With r2SCAN, we obtain for LaIrGe3 [I4mm] a volume of 20 Å3/atom. With HSE06+D3, we obtain for Cs2BeHBr3 [Pnma] a volume of 31 Å3/atom. With r²SCAN+U, we obtain for Sr2NiF7 [C2/m] a volume of 15 Å3/atom. Calculations on vanadium(II) oxide [Pmmn] with r²SCANh yield a volume of 10 Å3/atom. Experimentally, VO (Fm-3m) has a volume of 8.57 Å³/atom (diffraction).